First-principles data

Calculations on Fe2CoCu in Pmmm with RPBE yield a magnetization M of 1.52 μ_B/atom. With GGA-PBE, we obtain for a (0001) film of Fe3Ni2 (film thickness ~8 Å, {111}-oriented with respect to the parent cubic axes) a magnetization M of 1.97 μ_B/atom. Calculations on CoAuCuIn(110) in F-43m (thickness t = 6.4 Å) with AM05 (remark: doubtful) yield a magnetization M of 0.32 μ_B/atom. Calculations on Co2AgCu(110) in P4mm (thickness t = 5.7 Å) with GGA-PBE yield a magnetization M of 0.91 μ_B/atom. Calculations on a (010) film of FeSb2 (roughly 13 Å in thickness, outermost Sb sites occupied by Sn) with GGA-PBEsol (remark: doubtful) yield a magnetization M of 0.15 μ_B/atom. With GGA-PBE, we obtain for IrCoNiCu in Pmm2 (remark: doubtful) a magnetization M of 0.57 μ_B/atom. When NiFe (alloy, Fm-3m) is measured, the saturation moment per atom is 1.64 μB (magnetic induction). With LDA, we obtain for NiFe in P-6m2 a magnetization M of 1.42 μ_B/atom. With GGA-PBEsol, we obtain for BaLaFe2O6 in Fm-3m a magnetization M of 0.64 μ_B/atom. Calculations on GdYGe2(010) in Amm2 (thickness t = 4.3 Å) with GGA-PBEsol yield a magnetization M of 1.99 μ_B/atom. Calculations on CoCu(11-20) in R-3m (thickness t = 7.4 Å) with GGA-PBEsol yield a magnetization M of 0.80 μ_B/atom. With TPSS, we obtain for ZrFe6Si3Ge3 in P3m1 (remark: not the ground state) a magnetization M of 0.61 μ_B/atom. Calculations on the (11-20) surface of NiPt in P-6m2 (6.7 Å film) with AM05 yield a magnetization M of 0.52 μ_B/atom.